DFT results

We ran r2SCAN+U on GeVO4 in Cmmm and found that its E_f is -2.19 eV/atom.

We ran DFT-r2SCAN on Bi2Mg2La in #164 and found that its volume is 30.9 Å³/atom.

When Cu5O10As2 in #2 is calculated with r2SCAN+U, the D_calc is 5.13 g/cm³ and the formation energy ΔEcp relative to the most competing phases is 14 meV per atom.

When BaTa2O11P2 in #167 is calculated with DFT-HSE06, the E_f is -2.85 eV/atom.

When La3AsS6 in Cmc21 (temperature: 300, mass of: As, mass: 10.0) is calculated with Boltzmann equation in r2SCAN+rVV10, with As's mass set to 10, the coherence fraction κC/(κP + κC) at 300 K from r2SCAN BTE calculations with one element's mass modified is 13.42 %, the relative weight of four-phonon processes in the scattering of heat-conducting phonons at 300 K after changing the mass of one atomic species (r2SCAN Boltzmann transport) is 10.3 %, the phonon MFP at 50% κL accumulation at 300 K from the r2SCAN BTE with the atomic mass of one element modified is 28.2 nm, the κL along a at 300 K (BTE, r2SCAN, one element's mass modified) is 1.40 W/mK, the r2SCAN lattice thermal conductivity κ_lat in the b direction at 300 K from the Boltzmann transport equation with one element's mass altered is 1.33 W/mK and the lattice thermal conductivity along the c axis at 300 K (BTE, r2SCAN, one element's mass modified) is 1.54 W/mK.

We ran DFT-r2SCAN on B2 AlNi and found that its r2SCAN λ⟨ω²⟩ with spin-orbit correction where applied is 159 meV² and its ω_log (r2SCAN, with any SOC correction) is 20.2 meV.

When InGeSe3 in #148 (temperature: 300) is calculated with derived from AMSET without the carriers' screening of phonons (r2SCAN's bands fitted to HSE06's, with spin-orbit coupling), and from the phonons' Boltzmann equation (r2SCAN+rVV10), the maximum n-type thermoelectric figure of merit at 600 K (κL scaled from 300 K) is 0.181.

We ran r2SCAN+rVV10 on AlTlTe2 in #140 and found that its elastic shear modulus is 17 GPa and its tensile modulus is 43 GPa.

We ran DFT-r2SCAN on Sn5Te6 in #12 (temperature: 300) and found that its τ_4ph⁻¹/τ_tot⁻¹ for heat-carrying modes (r2SCAN-BTE, T = 300 K) is 13.6 % and its phonon MFP at 50% of cumulative κL at 300 K from the Boltzmann transport equation with r2SCAN is 9.9 nm.

We ran r2SCAN+rVV10, for its lowest face on Hg5Se4S in #160 and found that its γs is 0.31 J m⁻² and its surface IP is 5.52 eV.

We ran DFT-r2SCAN on the (201) surface of Zr4ON3 in Cmmm and found that its E_surf is 1.53 J m⁻².

We ran PBEsol, for the best-conducting or the mean polarisation on Sc2CoIn in P4/mmm (wavelength: 633, thickness: 10) (remark: above a zero of ε1 at 1.51 eV that is too damped to count) and found that its lowest plasmon energy ħω_p (highest-conductivity or averaged polarization) is 12.58 eV.

We ran Boltzmann equation in the hybrid HSE06 on chalcopyrite BeSiP2 and found that its off-diagonal share of the lattice thermal conductivity at 300 K in an HSE06 BTE calculation is 0.39 %, its anisotropy factor κ_lat(max)/κ_lat(min) at T = 300 K from the BTE with the HSE06 hybrid functional is 1.05, its lattice thermal conductivity along the least conductive direction at 300 K (BTE, HSE06) is 136.34 W/mK, its mode-averaged phonon linewidth normalized by frequency at 300 K with the HSE06 hybrid functional is 0.2 % and its HSE06 lattice thermal conductivity κ_lat at 300 K, averaged over x, y and z is 138.65 W/mK.

When Cr4PbS8 in #216 is calculated with DFT-r2SCAN, the D_calc is 4.17 g/cm³, the formation energy ΔEcp relative to the most competing phases is 73 meV per atom, the E_coh is 3.93 eV/atom and the Fermi-level density of states is 0.33 per eV per atom.

When GaScO3 in #185 is calculated with a photodiode's simulation (drift-diffusion, with HSE06's gap and AMSET on r2SCAN's bands), the photodiode cut-off frequency is 8.80 GHz, the efficiency-bandwidth product is 8.80 GHz, the photodiode saturation current density is 875.7 A/cm² and the photodiode quantum efficiency (QE) at 193 nm is 100 %.

When Ca3WO6 in P21/c is calculated with r2SCANh, the calculated direct band gap is 4.73 eV, the calculated SOC-corrected band gap is 4.44 eV, the D_calc is 5.20 g/cm³ and the formation energy ΔEcp relative to the most competing phases is 8 meV per atom. Experiment gives it a band gap of 3.6 eV (powder, diffuse reflectance).

When Zr3InC2 in P63/mmc is calculated with r2SCAN, from the optical spectrum, the ħω_p (Drude) is 3.56 eV.

When Ba2Zn3F10 in C2/m is calculated with DFT-r2SCAN, the volume is 13.6 Å³/atom.

We ran vdW-DF-cx on CuRh5 in #164 and found that its magnetic moment per atom is 0.00 μB/atom.

When Ge2Se3 in #166 is calculated with r2SCAN+rVV10, the phonon MFP at 50% of cumulative κL at 300 K from the Boltzmann transport equation with r2SCAN is 9.5 nm and the τ_4ph⁻¹/τ_tot⁻¹ for heat-carrying modes (r2SCAN-BTE, T = 300 K) is 6.2 %.

When Hg3MgS4 in #121 is calculated with r2SCAN+rVV10, the elastic shear modulus is 15 GPa and the tensile modulus is 40 GPa.

We ran DFT-r2SCAN on ZnPo in #216 and found that its elastic shear modulus is 20 GPa and its tensile modulus is 51 GPa.

We ran DFT-r2SCAN on CoOs3 in Pmmm and found that its magnetic moment per atom is 0.07 μB/atom.

We ran DFT-r2SCAN on IrDy6O12 in #148 and found that its volume is 13.4 Å³/atom.